Li2V6O13 (C2/m): calculated and measured properties

Volume
- calculated, r2SCAN+U: 11.12 Å³/atom
- calculated, PBE+U: 11.7 Å³/atom
- calculated, r2SCAN meta-GGA: 10.97 Å³/atom
- expt.: 11.09 Å³/atom (293 K, diffraction)